DFT results

We ran MACE-MPA-0 (machine-learned potential) on InBiS2 (space group R-3m, #166) (under biaxial strain of +1.6% in the (0001) plane) and found that its E(ε) − E(0) is 5.680 meV/atom and its average in-plane stress (σ_xx + σ_yy)/2 (tensile > 0) is 2.123 GPa.
When C4H2N10O7 (space group Pc) (at 1.5 GPa) is calculated with PET-OMAD-S+D3(BJ) (machine-learned potential), the average volume per atom is 9.9 Å³ per atom. Measurements on C4H2N10O7 (Pc) at ambient pressure find a volume of 10.80 Å³/atom (173 K, diffraction).